Computed values

- Ag$_2$AlInTe$_4$ (#82): HSE06@PBE calculated direct gap E$_g$,dir 1.389 eV
- Mo2SeS3, sheet, -1.2% uniaxial strain along a shortest lattice vector: DFT-PBEsol calculated direct gap E$_g$,dir 1.752 eV
- NaAsF$_4$ (#166): DFT-PBE V/N 13 Å³/atom
- InAlN$_2$ (#31), (001) biaxial strain, ε = -3%: PET-MAD-S 1.6 (machine-learned potential) V/N 12 Å³/atom
- GeCO$_4$ (#216): MS2 (remark: doubtful: it includes the strain energy of another functional's geometry) E$_{form}$ -1.0 eV per atom
- ZrCl4 (P2/c), -3.6% biaxial strain in the (001) plane: DFT (LDA) calculated direct gap E$_g$,dir 3.428 eV
- rhodochrosite (manganese(II) carbonate) (#167): DFT-PBEsol CBM effective mass 1.40 m_e
- CdI2-type tin(IV) selenide, uniaxial strain ∥ [1-100]: -2.25%: DFT (LDA) (remark: without LO-TO splitting) highest phonon wavenumber at q = 0 (without LO–TO splitting) 250 cm⁻¹
- Hf$_2$ZrWN$_4$ (#156), at p = 5 GPa: DFT-PBEsol density of states within about 0.2 eV of the Fermi energy 0.384 states/eV per atom
- Re3MoS5Se3 (Pm): PBE+D3(BJ) mass density 8.123 g/cm^3, average distance from each atom to its closest neighbor 2.417 Å, lattice parameter a 5.608 Å, lattice parameter b 3.116 Å, c lattice constant 12.30 Å, lattice parameter β (conventional cell) 90.35 degrees
- murashkoite (iron monophosphide): rev-vdW-DF2 density of states within about 0.4 eV of the Fermi energy 0.483 states/eV per atom, maximum local spin moment 0.611 μ_B [experiment: ordered moment = 0.37 μB (MnP-type orthorhombic, helimagnetic, for Fe, neutron diffraction)]
- PtNi$_3$HfSi (#156): DFT-PBE (remark: doubtful: it includes the strain energy of another functional's geometry) E$_{form}$ -0.4 eV per atom
- Si5GeN8 (Cc), -0.8% uniaxial strain along [100]: DFT (r2SCAN) V/N 11 Å³/atom
- W3MoC4 (Imm2), +1.5% uniaxial strain along [100], other dimensions held: DFT-PBEsol average distance from each atom to its closest neighbor 2.190 Å, minimum first-shell coordination distance d$_{min}$ of C 2.185 Å, maximum first-shell C–neighbour separation r$_{max}$ 2.202 Å
- AlB$_3$N$_3$P (#44), at p = 6 GPa: GW (G0W0@PBE) calculated E$_g$ 1.8 eV
- RuNi$_2$Si$_6$ (#139): PET-OMat-S (machine-learned potential) V/N 14 Å³/atom
- NbMoSe$_2$Te$_2$ (#187): DFT (LDA) density of states within about 0.2 eV of the Fermi energy 0.805 states/eV per atom
- rammelsbergite (nickel diarsenide): DFT-PBEsol softest optical mode frequency at q = 0 (negative if unstable) 117.1 cm⁻¹
- Fe$_2$CoPd (#123): DFT (r2SCAN) DOS(E$_F$) 0.358 states/eV per atom, average electron speed at the Fermi level 5.814 10⁵ m/s, spin polarisation near the Fermi level -29.35 %, maximum local spin moment 3.112 μ_B
- ScBa2TaO6 (P4/mmm), P4/mmm order with 33% unlike pairs: DFT (r2SCAN) V/N 14 Å³/atom
- magnesium metal (Mg) (#139): WC density of states within about 0.2 eV of the Fermi energy 0.431 states/eV per atom, elastic constant C$_{11}$ 27.66 GPa, elastic constant C$_{12}$ 40.73 GPa, elastic constant C$_{13}$ 34.77 GPa, elastic constant C$_{33}$ 51.56 GPa, elastic constant C$_{44}$ 35.17 GPa
- MgZn$_7$Te$_8$ (#6), uniaxial strain ∥ [100]: +0.8%: DFT-PBEsol V/N 29 Å³/atom
- TlCu$_7$O$_4$ (#12): MACE-MPA-0 (machine-learned potential) (remark: without LO-TO splitting) highest phonon wavenumber at q = 0 (without LO–TO splitting) 644 cm⁻¹
- SnSi$_7$Ge$_8$ (#8): DFT (LDA) (remark: doubtful) CBM effective mass 0.28 m_e
- MgTeO (#146): MACE-MPA-0 (machine-learned potential) V/N 18 Å³/atom
- α-magnesium orthosilicate, at p = 6 GPa: DFT-PBEsol softest optical mode frequency at q = 0 (negative if unstable) 106.7 cm⁻¹, ε$_∞$ (isotropic average) 2.873, polarization-averaged long-wavelength refractive index 1.695 [experiment: Mg2SiO4 (forsterite, Pnma) at ambient pressure: refractive index = 1.66 (at 589 nm)]
- Li$_2$AgBr$_3$ (#12): DFT-PBE (remark: doubtful) harmonic mean of the directional hole effective masses 0.979 m_e
- rock-salt sodium bromide, (001) biaxial strain, ε = -2.4%: AM05 CBM effective mass 0.32 m_e
- rhombohedral molybdenum(IV) sulfide, (0001) biaxial strain, ε$_∥$ = +2.25%, ε$_⊥$ = 0: GFN1-xTB (tight binding) (remark: doubtful: it relaxed to a cell whose proportions differ from the given one's by over 8%; without LO-TO splitting) highest phonon wavenumber at q = 0 (without LO–TO splitting) 388 cm⁻¹ [experiment: unstrained MoS2 (P63/mmc): highest zone-centre phonon = 470 cm⁻¹ (300 K, infrared reflectivity)]
- ferrous bromide (FeBr$_2$) (#136): rev-vdW-DF2 (remark: not the ground state) mass density 4.914 g/cm^3, average distance from each atom to its closest neighbor 2.576 Å, lattice parameter a 6.216 Å, c lattice constant 3.773 Å, average distance from the Fe site to its 4 nearest neighbors 2.576 Å [experiment: FeBr2 (phase not stated): density = 4.636 g/cm³ (298 K, hexagonal crystals)]
- Ge3Sn3N8 (C2): HSE06@PBE calculated direct gap E$_g$,dir 1.895 eV
- magnesium metatitanate (MgTiO$_3$) (#99): PBE+D3(BJ) (remark: doubtful) CBM effective mass 1.01 m_e